DFT results

Within hybrid DFT (HSE06), GeSe<sub>2</sub> (I4/mcm) is found to have a D(E) averaged from about 0.2 eV below to about 0.2 eV above E<sub>F</sub> of 0.029 states/eV per atom.
Within EAM (force field), MoCu2 (C2/c) is found to have a bulk modulus of 117 GPa.
alpha-KrF<sub>2</sub> (under 2 GPa pressure) was studied in r2SCAN+rVV10, where its calculated bandgap equals 3.16 eV.
zircon-type YAsO<sub>4</sub> was studied in DFT (r2SCAN), where its formation energy from the elements equals -2.66 eV/atom.
Sr2IrAuC (P4/mmm) was studied in DFT (LDA), where its mean atomic volume equals 21.4 Å^3/atom.
AgCuCdSnSeS<sub>3</sub> (P1) was studied in PET-MAD-S 1.6 (machine-learned potential) (remark: without LO-TO splitting), where its highest Γ-point phonon frequency equals 305 1/cm.
Co<sub>4</sub>Si (I4/m) (under uniaxial strain of -1% in the [001] direction) was studied in DFT (PBEsol), where its lowest zone-center optical phonon frequency (negative if imaginary) equals 193.2 1/cm.
Within DFT (PBEsol), TaAg<sub>2</sub>In (P4mm) is found to have a D(E) averaged from about 0.2 eV below to about 0.2 eV above E<sub>F</sub> of 0.384 states/eV per atom, a Fermi-surface average of v<sub>F</sub> of 5.575 10⁵ m/s, a polycrystalline shear modulus in the Voigt-Reuss-Hill approximation of 47.19 GPa, a VRH-averaged elastic modulus E of 126.6 GPa, an elastic stiffness constant C<sub>11</sub> of 219.2 GPa and an elastic stiffness constant C<sub>12</sub> of 81.45 GPa.
Rh<sub>3</sub>Cd<sub>2</sub>Sb (P-3m1) was studied in DFT (r2SCAN), where its theoretical density equals 11.07 g/cm³, its average nearest-neighbour interatomic distance equals 2.727 Å, its a-axis length equals 4.522 Å, its cell length c equals 5.552 Å and its average Cd-site bond length (14 nearest neighbors) equals 2.954 Å.
Li<sub>2</sub>GaBO<sub>4</sub> (I-4) was studied in SCAN+rVV10 (remark: doubtful), where its hole effective mass m<sub>h</sub>* harmonically averaged over directions equals 2.500 m_0.
Within rev-vdW-DF2, AuAlTe<sub>2</sub> (I-42d) (remark: doubtful: the gap is so narrow that the bands may be crossed or inverted) is found to have a calculated bandgap of 0.06 eV.
Mo<sub>3</sub>WSe<sub>12</sub> (R-3) was studied in DFT (PBEsol), where its bulk modulus equals 94 GPa.
CaS (P6<sub>3</sub>/mmc) (under uniaxial strain of +0.5% in the [11-20] direction) was studied in DFT (PBEsol), where its E<sub>strain</sub> equals 0.153 meV per atom and its σ<sub>uniaxial</sub> (tensile > 0) equals 0.444 GPa.
CdHf<sub>3</sub>N<sub>4</sub> (Pm-3m) was studied in WC, where its calculated bandgap equals 0.00 eV.
AgInC<sub>4</sub>N<sub>4</sub> (P-43m) was studied in HSE06+BSE, where its binding energy of the lowest zero-momentum exciton equals 2.018 eV, its energy of the lowest optically active exciton equals 3.955 eV and its refractive index n at 589 nm with electron-hole interaction equals 1.641.
Within hybrid DFT (HSE06), BaCaPtO<sub>3</sub> (C2/m) is found to have an average Ca-site bond length (7 nearest neighbors) of 2.511 Å.
Rb<sub>2</sub>AuCl (Cmcm) (under uniaxial strain of -2.4% in the [010] direction) was studied in hybrid DFT (HSE06), where its a-axis length equals 4.810 Å, its unit-cell parameter b equals 25.69 Å, its cell length c equals 4.860 Å, its theoretical density equals 4.462 g/cm³, its average nearest-neighbour interatomic distance equals 3.155 Å and its smallest first-neighbour distance of gold equals 3.013 Å.
Within DFT (PBEsol), A15 Nb3Ge (Pm-3n) (-0.75% uniaxial strain along [110]) is found to have a D(E) averaged from about 0.2 eV below to about 0.2 eV above E<sub>F</sub> of 1.319 states/eV per atom, an E<sub>strain</sub> of -0.999 meV per atom and a σ<sub>uniaxial</sub> (tensile > 0) of -0.376 GPa.
Zn<sub>3</sub>GaAlO<sub>6</sub> (R3m) was studied in HISS, where its CBM effective mass equals 0.33 m_0.
Within HSEsol, Ba2Pt2Zn (R-3m) (on the lattice of Ba2Rh2Zn) is found to have a D(E) averaged from about 0.2 eV below to about 0.2 eV above E<sub>F</sub> of 0.437 states/eV per atom.
I<sub>2</sub>BrF (C2/m) was studied in r2SCAN+D3(BJ), where its highest zone-center phonon frequency of the computed cell equals 408.5 1/cm and its IBr–IF mixing energy (Cmcm endmembers as reference) equals -6.159 meV per atom.
Within DFT (r2SCAN), MgHg<sub>3</sub>ZnTe<sub>5</sub> (R3m) (under uniaxial strain of +2.4% in the [11-20] direction) is found to have an a-axis length of 4.563 Å, a cell length c of 55.65 Å, a theoretical density of 6.491 g/cm³, an average nearest-neighbour interatomic distance of 2.775 Å, a smallest first-neighbour distance of mercury of 2.827 Å and a longest Hg–neighbour distance in the first coordination sphere of 2.851 Å.
Within HISS, Li<sub>2</sub>AgSn (F-43m) is found to have a lowest zone-center optical phonon frequency (negative if imaginary) of 122.0 1/cm.
Within DFT (PBEsol), half-Heusler LuNiSb (F-43m) (at 2 GPa) is found to have an a-axis length of 6.147 Å, a theoretical density of 10.16 g/cm³, an average nearest-neighbour interatomic distance of 2.662 Å, a smallest first-neighbour distance of lutetium of 2.662 Å, a longest Lu–neighbour distance in the first coordination sphere of 2.662 Å and a ΔV/V<sub>0</sub> of -1.774 %. In the lab, LuNiSb (F-43m) at ambient pressure shows a = 6.219 Å (diffraction).